| Formula | Symmetry | System | Functional | Average volume per atom [Å^3/atom] | lab value |
|---|---|---|---|---|---|
| K3VO4 | I-42m | -1% biaxial strain in the (001) plane | DFT-PBEsol | 20 | unstrained K3VO4 (I-42m): volume = 17.82 Å³/atom (diffraction) |
| tetragonal VCoAs | P4/nmm | - | DFT-HSE06 | 13 | - |